With r²SCAN+rVV10, we obtain for MnGe2Se4 (C2/m) an enthalpy of formation of -0.40 eV per atom. With the study of adsorption in HSE06 (starting from r²SCAN's structures), we obtain for the (11-23) face of Ti₃N₂ (#167) an adsorption energy E_ads of H at the HSE06 level of -1.23 eV. Calculations on Zr₂Se₃S₃ (#6) with HSE06 yield a computed minimum direct band gap of 1.58 eV. Calculations on Zn₂Ag₉Sr (#141) with r2SCAN yield a ρ_calc of 8.68 g cm⁻³, an E_compound − E_competing phases of 11 meV atom⁻¹, a crystal binding energy relative to isolated atoms of 2.66 eV per atom and an electronic density of states at the Fermi level N(EF) of 0.27 per eV per atom. With HSE06, we obtain for MgCdSe2 (Pna21) an enthalpy of formation of -1.09 eV per atom. With r²SCAN+rVV10, we obtain for MoGa₂O₆ (#60) a modulus of rigidity of 66 GPa and an elastic modulus (E) of 180 GPa. Calculations on LiSn2As3 (Cc) with r²SCAN+rVV10 yield an enthalpy of formation of -0.26 eV per atom. With r²SCAN, with faces that a learned potential relaxed and DFT didn't, we obtain for V₄Sr₄O₁₁ (#6) a formation energy of a 5 nm nanoparticle from MLIP-relaxed slabs (no DFT relaxation) of -2.837 eV per atom. Calculations on antiperovskite Mg₃SbN with r2SCAN yield a net spin moment of 0.00 μB/atom. With r2SCAN, we obtain for Cr2Ni (P42/mnm) a modulus of rigidity of 96 GPa and an elastic modulus (E) of 228 GPa. With r²SCAN+rVV10, we obtain for the (110) surface of C4H4N2S2 (P21/c) a γ_surf of 0.20 J/m². With r2SCAN, we obtain for Sn₃HgSbP (#11) a net spin moment of 0.00 μB/atom. Calculations on Sc₂AsS (#194) with r2SCAN yield an enthalpy of formation of -1.84 eV per atom. Calculations on AlGa₃Ca₃ (#12) with r2SCAN yield a bulk modulus K of 47 GPa. Calculations on the (001) face of AlIn₄AgSe₈ (#111) with r²SCAN+rVV10 yield a γ_surf of 0.30 J/m². Calculations on the (01-3) surface of Mn3Fe9Co (P1) with r2SCAN yield a γ_surf of 2.52 J/m². Calculations on Cs16LiCu15Se16 (C2/m) with HSEsol yield an enthalpy of formation of -0.84 eV per atom. Calculations on the (210) face of RuTaP (#62) with r2SCAN yield an E_vac − EF of 4.45 eV. With r²SCAN+rVV10, we obtain for CaK₄Br₆ (#167) a bulk modulus K of 17 GPa. Calculations on rhodium (Rh) with r²SCAN+rVV10 yield a ρ_calc of 12.58 g cm⁻³, an E_compound − E_competing phases of 2 meV atom⁻¹, a crystal binding energy relative to isolated atoms of 5.82 eV per atom and an electronic density of states at the Fermi level N(EF) of 1.22 per eV per atom. Experiment gives it a density of 12.41 g/cm³ (wrought metal) and a cohesive energy of 554 kJ/mol (0 K). With r2SCAN, we obtain for Sr2ScGaO5 (Ima2) a ρ_calc of 4.82 g cm⁻³, an E_compound − E_competing phases of -29 meV atom⁻¹ and a crystal binding energy relative to isolated atoms of 5.82 eV per atom. Calculations on Ca8La8Co7PdNb8O48 (P1) with HSE06 yield a ρ_calc of 5.77 g cm⁻³ and an E_compound − E_competing phases of 22 meV atom⁻¹. With r2SCAN, we obtain for PdNi₃ (#139) a net spin moment of 0.67 μB/atom. Experimentally, Ni0.75Pd0.25 (alloy, Fm-3m) has a saturation moment per atom of 0.59 μB. With r²SCAN+rVV10, we obtain for olivine-type Mg₂SiS₄ a bulk modulus K of 62 GPa.